MgO (Fm-3m), temperature: 300 by Boltzmann equation in the hybrid HSE06 => mean lattice thermal conductivity at 300 K by the Boltzmann equation in HSE06 54.28 W/(m K), lattice thermal conductivity in its worst direction at 300 K by the Boltzmann equation in HSE06 54.28 W/(m K), ratio of the best direction's lattice thermal conductivity to the worst's at 300 K by the Boltzmann equation in HSE06 1.00, mean width of the phonons, as a share of their frequency, at 300 K by the Boltzmann equation in HSE06 0.80 %, share of the lattice thermal conductivity that is tunnelling between modes at 300 K by the Boltzmann equation in HSE06 0.43 %; vs experimental value: thermal conductivity 52 W/(m K) (300 K, handbook value)
trigonal LaCrTeO6 (P-31c, No. 163) by r2SCAN+U => formation energy -2.40 eV/atom
tetragonal HgZnBe2Te4 (I-4, No. 82) by DD-r2SCANH with spin-orbit coupling => excess of the least direct gap over the band gap by DD-r2SCANH 0.11 eV
rhombohedral K3LiBr4 (R-3c, No. 167), element: Li by the Bethe-Salpeter equation for an X-ray absorption spectrum (on r2SCAN's bands) => cross-section at the first peak of the Li K edge by the Bethe-Salpeter equation 7.60 Mb
tetragonal SrCuPH (P4/nmm, No. 129) by r2SCAN+rVV10, for the best-conducting or the mean polarisation => energy of the lowest plasmon for the best-conducting or the mean polarisation 1.64 eV
tetragonal SnTe3 (P4/mmm, No. 123) by r2SCAN+rVV10 => density 6.55 g/cm³, energy above competing phases 60 meV/atom, cohesive energy 2.83 eV/atom, states at Fermi level 0.44 per eV per atom
tetragonal Tl2ZnSiTe4 (I-42m, No. 121) by DFT (r2SCAN) => net magnetic moment 0.00 μB/atom
triclinic Sn(C2H6)(HF)2F2·2H2O (P1, No. 1) by hybrid DFT (HSE06) => computed band gap 5.95 eV
3R-AgRhO2 by DFT (r2SCAN) => net magnetic moment 0.00 μB/atom
Ca2AlTaO6 (P21/c) by DFT (r2SCAN) => formation energy -3.37 eV/atom
orthorhombic CaGa2O4 (calcium gallate) (P212121, No. 19), temperature: 300 by Boltzmann equation in PET-MAD, on a structure that the potential relaxed and DFT didn't => share of the lattice thermal conductivity that is tunnelling between modes at 300 K by the Boltzmann equation in a learned potential 15.00 %, share of the heat-carrying phonons' scattering that is by four-phonon collisions at 300 K by the Boltzmann equation in a learned potential 3.0 %, free path beyond which half of the heat is carried at 300 K by the Boltzmann equation in a learned potential 27.1 nm, lattice thermal conductivity along a at 300 K by the Boltzmann equation in a learned potential 3.82 W/(m K), lattice thermal conductivity along b at 300 K by the Boltzmann equation in a learned potential 3.30 W/(m K), lattice thermal conductivity along c at 300 K by the Boltzmann equation in a learned potential 4.99 W/(m K)
cubic K6Mg3As4S14 (I213, No. 199), (211) face by DFT (r2SCAN) (remark: may be polar) => surface energy 0.46 J/m2
YRh2In (Fm-3m) by DFT (r2SCAN) => shear modulus 59 GPa, Young's modulus 156 GPa
triclinic CuNi4O5 (P-1, No. 2) by r2SCAN+U => net magnetic moment 0.00 μB/atom
cubic Li3TaTe4 (P-43m, No. 215) by DFT (r2SCAN) => formation energy -0.80 eV/atom
orthorhombic Li3PS4 (lithium thiophosphate) (Pna21, No. 33) by DFT (r2SCAN) => density 1.84 g/cm³, energy above competing phases 6 meV/atom, cohesive energy 3.57 eV/atom